First-principles data

According to r2SCAN, Mg2ScAl [I4/mmm] has a N(E) within ~0.2 eV of E$_{F}$ of 0.566 states/eV per atom.

According to PBEsol, TiVCr2N4 [Pmm2] (at 4.5 GPa) (remark: doubtful) has a N(E) within ~0.2 eV of E$_{F}$ of 0.450 states/eV per atom, a spin polarisation near the Fermi level of -40.96 % and a largest on-site spin moment of 2.129 μB.

According to WC, NbTa [Cmmm] (on the lattice of NbMo) has a N(E) within ~0.2 eV of E$_{F}$ of 1.330 states/eV per atom and an average v$_{F}$ of 5.637 10⁵ m/s.

According to r2SCAN, In3CuO [P4/mbm] (on the lattice of Sc3CuO) has a N(E) within ~0.2 eV of E$_{F}$ of 0.290 states/eV per atom.

According to PBEsol, Heusler Co$_{2}$FeSi has a N(E) within ~0.2 eV of E$_{F}$ of 1.262 states/eV per atom, an average v$_{F}$ of 2.057 10⁵ m/s, a spin polarisation near the Fermi level of -70.89 %, a largest on-site spin moment of 2.666 μB, a magnetocrystalline anisotropy per atom (positive favours an easy axis over an easy plane) of 0.000 meV per atom and a magnetocrystalline anisotropy constant K (K > 0 for an easy axis) of 0.000 MJ/m³. Experiment gives it an ordered moment of 2.6 μB (L2_1 full Heusler, for Fe, 300 K, XMCD at L2).

According to r2SCAN, PrRhSi [#129] (on the lattice of PrCoSi) has a N(E) within ~0.2 eV of E$_{F}$ of 0.886 states/eV per atom, a spin polarisation near the Fermi level of 62.28 % and a largest on-site spin moment of 2.062 μB.

According to rVV10, CaAuGa6 [P4/mmm] (at 20 GPa) has a N(E) within ~0.2 eV of E$_{F}$ of 0.167 states/eV per atom.

According to LDA, Mn₂RuInN [P4/mmm, no. 123] has a N(E) within ~0.2 eV of E$_{F}$ of 0.763 states/eV per atom, a spin polarisation near the Fermi level of -25.67 %, a largest on-site spin moment of 1.267 μB, a magnetocrystalline anisotropy per atom (positive favours an easy axis over an easy plane) of 0.070 meV per atom, a magnetocrystalline anisotropy constant K (K > 0 for an easy axis) of 0.961 MJ/m³ and a μ$_{orb}$ of the most magnetic element of 0.025 μB.